Calculated properties

Task: estimate the PBEsol result for a selenium-for-antimony substitution (site 1 of 5) in trigonal Ga5InAsSb5 [P3m1] (1 out of 20) (remark: doubtful).
Answer: substitution energy -0.25 eV

Q: What does r2SCAN+SOC give for a bismuth-for-germanium substitution in tetragonal Sc2Ge [P4/nmm] (1 out of 8)?
A: The electronic DOS in a window of about ±0.4 eV centered on the Fermi energy is 0.692 states/eV per atom.

Q: What does BEEF-vdW give for a tellurium-for-calcium substitution in orthorhombic CuCa2O3 [Immm] (1 out of 10)?
A: The electronic DOS in a window of about ±0.4 eV centered on the Fermi energy is 0.227 states/eV per atom.

Q: What does r²SCAN give for rhombohedral Al2Ga4N3As2P [R3]?
A: The volume is 16.0 Å³ per atom.

Task: estimate the WC result for neutral nickel on the aluminum site (site 1 of 5) in monoclinic Al5Ag4Ni [Pm] (40-atom supercell).
Answer: electronic DOS in a window of about ±0.4 eV centered on the Fermi energy 0.307 states/eV per atom

Task: estimate the r²SCAN result for the (010) facet of orthorhombic HgCdMgS3 [Imm2] (d_slab = 6.2 Å).
Answer: calculated Eg^dir 1.906 eV

Task: estimate the HSE06 result for the (110) facet of tetragonal Ag4LaBa3 [P4/mmm] (d_slab = 5.6 Å).
Answer: calculated electronic band gap 0.00 eV

Task: estimate the SevenNet-0 (machine-learned potential) result for the (100) surface of TaCo3 [I4/mmm] (9.0 Å film).
Answer: surface energy per unit area 2.21 J m-2

Task: estimate the PBEsol result for Sn4Cd2Te3S3 [Amm2] (remark: doubtful: the cell and its end members may not have kept one structure).
Answer: formation energy referenced to the I4/mmm phases of Sn2CdS3 and Sn2CdTe3 63.54 meV per atom

Q: What does HSE06 give for tetragonal Y2MgSe3 [I4/mmm]?
A: The electronic DOS in a window of about ±0.2 eV centered on the Fermi energy is 0.258 states/eV per atom.

Task: estimate the r²SCAN result for tetragonal GaCuPd6 [P4/mmm].
Answer: electronic DOS in a window of about ±0.4 eV centered on the Fermi energy 0.839 states/eV per atom

Task: estimate the r2SCAN+rVV10 result for a tin-for-selenium substitution in B3 BeSe (1 out of 27).
Answer: calculated width of the largest electronic gap close to EF 0.990 eV and calculated energy of the lowest unoccupied state relative to the highest occupied state 0.000 eV
Experimentally, undoped BeSe (F-43m) has a band gap of 4.2 eV.

Q: What does RS-DDH give for monoclinic BaN3Br [P2_1/m]?
A: The median energy of optical excitations is 10.05 eV.

Task: estimate the PBEsol result for a neutral Mg vacancy in MgZn2O3 [P-3m1] (48-atom cell) (remark: doubtful).
Answer: calculated width of the largest electronic gap close to EF 1.675 eV
In experiments on MgZn2O3 (alloy, P63mc), the band gap is 3.99 eV (film, optical transmission).

Q: What does HSE06 give for rhombohedral BiCsSTe [R3m]?
A: The E_f is -0.72 eV per atom.

Task: estimate the r²SCAN result for Co substituting for Ni (4-fold site) in Y2RhNi3Ga4 [C222] (1 in 9).
Answer: a-axis lattice constant 5.805 Å, cell parameter along the b axis 5.804 Å, unit cell dimension c 9.695 Å, avg. dopant–NN distance (4 neighbors) 2.400 Å and lattice volume change on a per-atom basis -0.025 %

Q: What does HSE06 give for the (10-10) surface of SrSiV2O8 [P-3] (9.2 Å film)?
A: The surface energy per unit area is 0.67 J m-2.

Task: estimate the HSE06 result for the (11-20) facet of rhombohedral ordered Sn0.2Ge0.8S0.4Te0.6 [R3m] (d_slab = 4.1 Å).
Answer: calculated electronic band gap 1.49 eV

Task: estimate the r²SCAN result for monoclinic ordered Ag3PTe0.5S3.5 [Pm].
Answer: electron band mass 0.25 m_0

Q: What does LDA give for a (001) film of MoRu6 (about 12 Å thick ({210} on the underlying cubic axes))?
A: The work function is 4.63 eV.

Task: estimate the LDA result for a lithium-for-aluminum substitution in 2H delafossite AlAgO2 (1 out of 8) (remark: doubtful: the moment doesn't fit the electron count, so bands are partly filled on this k-mesh).
Answer: net spin magnetisation per cell 1.052 μB and largest local spin magnetic moment μ_spin 0.077 μB

Task: estimate the LDA result for Ca2GaAl2 [C2/m].
Answer: electronic DOS in a window of about ±0.2 eV centered on the Fermi energy 0.476 states/eV per atom

Q: What does r²SCAN give for neutral zinc on the copper site (next to 10 Cu and 2 Zn) in cubic ZnCu7 [Fm-3m] (32-atom supercell)?
A: The electronic DOS in a window of about ±0.4 eV centered on the Fermi energy is 0.272 states/eV per atom.

Task: estimate the r²SCAN result for the (101) facet of tetragonal InRh2Hf2 [P4/mbm] (d_slab = 10.3 Å).
Answer: work function 3.68 eV

Q: What does LDA give for the (110) facet of monoclinic Sc2Sr2O5 [C2/m] (d_slab = 7.7 Å)?
A: The ionization energy is 4.26 eV.

Task: estimate the HSE06 result for a sheet of In2SSe2.
Answer: calculated width of the largest electronic gap close to EF 2.450 eV and calculated energy of the lowest unoccupied state relative to the highest occupied state 2.450 eV

Q: What does HSE06 give for the neutral nitrogen self-interstitial in hexagonal SnTi4N2O [P-6m2] (pure-element reservoirs, 32-atom supercell) (remark: doubtful: it includes the strain energy of another functional's geometry)?
A: The E_form is 1.17 eV.

Q: What does r²SCAN give for neutral magnesium on the gadolinium site in cubic GdMg3 [Fm-3m] (32-atom supercell, Mg-rich conditions) (remark: not the ground state)?
A: The E_form is 0.19 eV.

Q: What does r2SCANh give for K2NiF4-type ZrBa2O4?
A: The calculated width of the largest electronic gap close to EF is 4.471 eV and the calculated energy of the lowest unoccupied state relative to the highest occupied state is 4.471 eV.

Task: estimate the r2SCAN+D3(BJ) result for a sheet of trigonal H2P2ZrO6 [P-3] (2-layer).
Answer: EA 1.87 eV

Task: estimate the HSE06 result for the (11-20) facet of trigonal RbGeSbBr6 [P312] (d_slab = 3.6 Å).
Answer: EA 3.53 eV

Q: What does PET-OMAD-S (machine-learned potential) give for Ba2CdP2 [Cmc21]?
A: The volume is 29.6 Å³ per atom.